Crystal & Space group & System & Theory & Cell volume per atom [Å3/atom] & experimental value \\
\hline
C6H12Se2 & P-1 & - & HSE06+D3 & 10.8 & - \\
ordered InTe0.5Se0.25S0.25 & R3m & - & r2SCAN+rVV10 & 31.6 & - \\
ordered Zn0.5Hg0.5S0.5Se0.5 & P3m1 & -1.5% biaxial strain in the (10-10) plane & rVV10+U & 24.8 & - \\
SrPbF6 & R-3 & - & DFT (LDA) & 12.6 & SrPbF6 (P42/mmc): volume 15.20 Å³/atom (diffraction) \\
Ni5Ge & C2/m & +2% biaxial strain in the (100) plane & DFT-PBEsol & 11.0 & - \\
Ga4B3As7 & R3m & - & DFT-r2SCAN & 18.8 & - \\
PbMg4SSe4 & R3m & - & MACE-MPA-0 (machine-learned potential) & 22.0 & - \\
Cd5BeS5Se & Cm & - & DFT-PBEsol & 23.3 & - \\
TeSe & Fm-3m & - & DFT-PBEsol & 26.1 & - \\
half-Heusler ErNiBi & F-43m & - & DFT-r2SCAN & 21.9 & - \\
Ba2MgAgAl4 & C2/m & - & DFT-PBEsol & 27.4 & - \\
MoS2 & P-6m2 & - & DFT (LDA) & 17.6 & MoS2 (R3m): volume 17.61 Å³/atom (diffraction) \\